Computed values

(010)-oriented wolframite InTaO$_4$ surface, 11.6 Å thick
functional: HSE06
computed minimum direct band gap: 4.849 eV

(11$\bar{2}$0)-oriented LiNbO$_2$ surface in P6$_3$/mmc, 5.8 Å thick
functional: PBEsol
remark: doubtful: the gap is so narrow that the bands may be crossed or inverted
computed minimum direct band gap: 0.064 eV

cubic AlP
functional: PBE0@PBE
computed minimum direct band gap: 4.618 eV
lab value: smallest direct gap = 3.62 eV (experimental value from Madelung's handbook)

BiSbS3 in R3m, sheet, 2 layers
functional: PBE
computed minimum direct band gap: 0.618 eV

(11$\bar{2}$0)-oriented Cd$_4$HgS$_5$ surface in R3m, 8.3 Å thick
functional: PBEsol+D3(BJ)
computed minimum direct band gap: 1.611 eV

Ge2SbAlS5 in P3m1, two-dimensional (2D) nanosheet, 1L
functional: HSE06@PBE
computed minimum direct band gap: 1.124 eV

Na3I2Br in P-6m2, (11-20) surface, 6.5 Å film
functional: r2SCAN+D4
computed minimum direct band gap: 4.245 eV

SnPtS2Se2 in P2/m, sheet, 1 layer
functional: HSE06@PBE
computed minimum direct band gap: 1.768 eV

beta-Ge$_3$N$_4$ in P6$_3$/m
functional: GLLB-SC
computed minimum direct band gap: 3.637 eV

CdI2-type MgBr$_2$ in P$\bar{3}$m1, two-dimensional structure, 3L
functional: HSE06@PBE
computed minimum direct band gap: 5.801 eV
lab value: bulk MgBr2 (P-3m1): band gap = 8.2 eV

PbZnTe$_2$ in P6$_3$mc, two-dimensional structure, 1 layer thick
functional: HSE06
computed minimum direct band gap: 2.173 eV

(010)-oriented TiO$_2$ surface in Pnma, 7.5 Å thick
functional: PBE
computed minimum direct band gap: 3.291 eV
lab value: bulk TiO2 (anatase, I41/amd): smallest direct gap = 3.5 eV